When Sb2SSeTe [R3m] (-0.75% biaxial strain in the (0001) plane) is calculated with B3LYP (remark: doubtful: the step to a band edge, which was taken from another method's bands, may not hold here), the calculated min. direct gap is 1.094 eV.
We ran WC on AlGaO3 [R32, No. 155] (-3.6% equibiaxial strain in (10-10)) and found that its calculated min. direct gap is 4.010 eV. Experiment gives AlGaO3 (alloy, R-3c) a band gap of 6.45 eV (film, XPS energy-loss onset).
We ran mBJ on ordered Ba0.5Sr0.5F2 [P4/mmm, No. 123] ((100) plane strained biaxially by +2%, remaining dimensions unchanged) and found that its calculated min. direct gap is 9.528 eV.
We ran GW (G0W0@PBE) on ordered HfS1.5Se0.5 [P3m1, No. 156] (+3% equibiaxial strain in (0001)) and found that its calculated min. direct gap is 2.450 eV.